Computed values

r2SCAN gives wurtzite MgTe [P63mc] an average volume per atom of 33.8 Å³ per atom. Measurements on it find a volume of 32.42 Å³/atom (diffraction).

r2SCAN predicts that Zn$_3$Ir$_4$Te$_9$ [No. 146] has a net magnetic moment μ of 0.00 Bohr magnetons per atom.